Simulation summary

Calculations on ScNaF4 in P4/mmm with DD-PBE0 yield a calculated band-gap energy of 10.92 eV. With HSE06 hybrid DFT, we obtain for Na2ScCl5 in P4/mmm, No. 123 a calculated band-gap energy of 4.67 eV. Calculations on InGaSSe2 in Cc with optB86b-vdW yield a calculated band-gap energy of 1.46 eV. Calculations on ZnO in F-43m, No. 216 with QSGW yield a calculated band-gap energy of 3.84 eV. In experiments on it, the band gap is 3.27 eV (zinc blende). With HISS, we obtain for W3Rh in Pm-3m (on the lattice of W3Ag) a calculated band-gap energy of 0.00 eV. With HSEsol, we obtain for IrB in Pnma, No. 62 a calculated band-gap energy of 0.00 eV. Calculations on Hg2Cd2Se3Te in Pm, No. 6 (biaxially strained by -1.5% in the (100) plane) with HSE06 hybrid DFT yield a calculated band-gap energy of 0.33 eV. Calculations on Ga3B2As4Sb in Imm2, No. 44 with HSE06 hybrid DFT (remark: doubtful) yield a calculated band-gap energy of 0.30 eV. With GW (G0W0@r²SCAN), we obtain for Al5As2Sb3 in R3m, No. 160 a calculated band-gap energy of 1.38 eV. With HSE06 hybrid DFT, we obtain for Ti4Pt4PbSi3 in I-42m, No. 121 a calculated band-gap energy of 1.47 eV. Calculations on K4AuCl3 in Pm-3m, No. 221 with HSE06 hybrid DFT yield a calculated band-gap energy of 4.35 eV. With mBEEF, we obtain for Cs2NaMoF6 in Fm-3m a calculated band-gap energy of 3.18 eV. Calculations on chalcopyrite CuAlSe2 with GW (G0W0@HSE06) yield a calculated band-gap energy of 2.37 eV. Measurements on it find a band gap of 2.7 eV. With HSE06 hybrid DFT, we obtain for GaTaO4 in F-43m, No. 216 a calculated band-gap energy of 6.37 eV. In experiments on GaTaO4 (P2/c), the band gap is 4.61 eV (powder, diffuse reflectance). With DFT (PBEsol), we obtain for Au3AgBi2 in I4/mmm, No. 139 a calculated band-gap energy of 0.00 eV. Calculations on γ-CsPbI3 in Pnma, No. 62 (biaxially strained by +1% in the (001) plane, cell otherwise fixed) with HSE06 hybrid DFT yield a calculated band-gap energy of 3.23 eV. Calculations on K3RbCl4F4 in Amm2, No. 38 with HSE06 hybrid DFT yield a calculated band-gap energy of 4.59 eV. With r2SCAN meta-GGA, we obtain for Ta2VFe2Co in C2/m (remark: doubtful) a calculated band-gap energy of 0.00 eV. With DD-PBE0, we obtain for LaYO3 in R-3 a calculated band-gap energy of 6.02 eV. Calculations on Cd3HgTe4 in R3m, No. 160 (+1.5% strain applied along the [1-100] axis) with HSE06 hybrid DFT yield a calculated band-gap energy of 0.86 eV. Measurements on Cd0.75Hg0.25Te (alloy, F-43m) find an optical gap of 1.15 eV (film, electrodeposited as x = 0.72, annealed at 300 C with Hg loss, optical absorption). With MS-PBEl, we obtain for SrLaFe2O6 in Fm-3m, No. 225 a calculated band-gap energy of 0.00 eV. Calculations on FeAs2O in Pmc2_1, No. 26 with HSE06+D3(BJ) yield a calculated band-gap energy of 1.53 eV. With r2SCAN meta-GGA, we obtain for Ga3BSb4 in R3m, No. 160 a calculated band-gap energy of 0.00 eV. Calculations on Ba2RuAlO6 in Fm-3m, No. 225 (applied [110]–[001] shear of +3%) with HSE12 (remark: not the ground state) yield a calculated band-gap energy of 2.47 eV.